First-principles data

## CrTaN2 (space group R-3m)
r2SCAN results
net magnetic moment: 0.5 μB/atom

## LaPb3 (space group Pm-3m), on the lattice of LaSn3
rev-vdW-DF2 results
bulk modulus: 66 GPa

## orthorhombic HfZr3O8 (space group C222), +1.5% biaxial strain in the (001) plane
PBE results
mean electron effective mass: 0.67 m_e

## CuPt-ordered InGaP2 (space group R3m), +1.5% uniaxial strain along [0001], other dimensions held
GFN1-xTB (tight binding) results
remark: without LO-TO splitting
highest zone-center phonon frequency: 336 cm-1
experimental value: unstrained InGaP2 (alloy, F-43m): highest zone-centre phonon 372 cm⁻¹ (infrared transmission)

## rhombohedral Sc3Al2N5 (space group R-3m), -0.5% uniaxial strain along [0001]
PBEsol results
calculated smallest direct gap: 1.215 eV

## monoclinic NbW3S3Se5 (space group Cm), -1.5% uniaxial strain along [001], other dimensions held
PBE+D3(BJ) results
mean distance to the nearest neighbour: 2.463 Å
shortest distance from S to its first shell of neighbours: 2.402 Å
longest distance from S to its first shell of neighbours: 2.439 Å

## rhombohedral SnTe (space group R-3m), on the lattice of GeTe
PET-OMat-S (machine-learned potential) results
shear modulus (Hill average): 22.90 GPa
Young's modulus (Hill average): 61.97 GPa
Poisson's ratio (Hill average): 0.353
longitudinal speed of sound in a polycrystal: 3.740 km/s
transverse speed of sound in a polycrystal: 1.781 km/s
elastic Debye temperature: 195.7 K
experimental value: unstrained SnTe (Fm-3m): shear modulus 20.8 GPa (isotropic average of measured elastic constants), Young's modulus 51.2 GPa (ultrasonic pulse echo), Poisson's ratio 0.3 (ultrasonic pulse echo), longitudinal speed of sound 3250 m/s (ultrasonic pulse echo), transverse speed of sound 1750 m/s (ultrasonic pulse echo); unstrained SnTe (NaCl structure, Fm-3m): Debye temperature 170.5 K (from elastic constants, from room-temperature elastic constants)

## Mo2PtAg (space group Pmm2), -1.2% uniaxial strain along [010]
vdW-DF-cx results
density of states within about 0.2 eV of the Fermi level: 0.557 states/eV per atom

## orthorhombic CuZnAlAs2 (space group Pmmm)
PBE results
density: 5.032 g/cm³
mean distance to the nearest neighbour: 2.562 Å
lattice constant a: 3.713 Å
lattice constant b: 3.839 Å
lattice constant c: 7.079 Å
mean distance from the Zn site to its 8 nearest neighbours: 2.631 Å

## monoclinic BeZnSTe (space group Cm), -1.6% biaxial strain in the (001) plane
MACE-MPA-0 (machine-learned potential) results
energy relative to the unstrained cell: 3.144 meV/atom
mean in-plane stress, positive in tension: -1.501 GPa

## CuAu-ordered GaAlAs2 (space group P-4m2)
PET-MAD-S 1.6 (machine-learned potential) results
lowest optical phonon at the zone centre (negative if imaginary): 91.76 cm⁻¹

## monoclinic Ga5NP3As (space group Cm)
PET-OMat-S (machine-learned potential) results
lowest optical phonon at the zone centre (negative if imaginary): 68.17 cm⁻¹